HgMn₂Pb (space group P4/mmm, tetragonal) was studied in GGA-PBE (remark: not the ground state; without LO-TO splitting), where its highest phonon wavenumber at q = 0 (without LO–TO splitting) equals 128 1/cm.
Within GGA-PBE, Ba₂NbO₆Sc (space group P4/mmm, tetragonal) is found to have a calculated lowest direct bandgap of 0.724 eV.
Within r²SCAN, Ge₂SnTe₃ (space group P4/mmm, tetragonal) is found to have a mean atomic volume of 28.7 Å³ per atom.
Within r²SCAN, CuAu-type CuInSe₂ (biaxially strained by +2% in the (001) plane) is found to have a mean atomic volume of 24.9 Å³ per atom. In the lab, unstrained CuInSe2 (I-42d) shows a volume of 24.30 Å³/atom (293 K, diffraction).